## Li4NiF7 [F-43m]
SevenNet-0 (machine-learned potential) results
atomic volume: 12.6 Å3/atom

## monoclinic intermetallic Pt3Zn3Sn2 [Pm], -0.8% [010] uniaxial strain
SevenNet-0 (machine-learned potential) results
atomic volume: 19.0 Å3/atom

## cubic Na3Bi
PET-MAD-S 1.6 (machine-learned potential) results
atomic volume: 27.4 Å3/atom

## orthorhombic Cu3CSe [Amm2], +1.6% [010] uniaxial strain
DFT-PBE results
atomic volume: 13.1 Å3/atom

## trigonal ordered In0.5Al0.5N [P3m1], -3% (0001) biaxial strain
PET-OMAD-S (machine-learned potential) results
atomic volume: 12.4 Å3/atom

## monoclinic ordered Sn0.25Ge0.5625Si0.1875 [Cm]
TPSS results
atomic volume: 25.7 Å3/atom

## trigonal ordered K0.5Li0.5NbSe2 [P-3m1], +3% [11-20] uniaxial strain
DFT-PBEsol results
atomic volume: 20.2 Å3/atom

## SnSi5C4Ge2 [P3m1], +0.5% biaxial strain in the (10-10) plane
DFT-PBE results
atomic volume: 14.8 Å3/atom

## sulvanite Cu3NbS4
MACE-MPA-0 (machine-learned potential) results
atomic volume: 21.4 Å3/atom
experiment: volume = 20.80 Å³/atom (294 K, diffraction)

## tetragonal cadmium tin oxide (CdSnO2) [P4/nmm]
DFT-PBEsol results
atomic volume: 19.3 Å3/atom

## Eu6ZnIn [P-6m2]
PET-OMat-S (machine-learned potential) results
atomic volume: 33.7 Å3/atom

## orthorhombic nickel vanadium arsenide (NiVAs2) [Pmn21], -1.6% [100] uniaxial strain
DFT-PBEsol results
atomic volume: 14.2 Å3/atom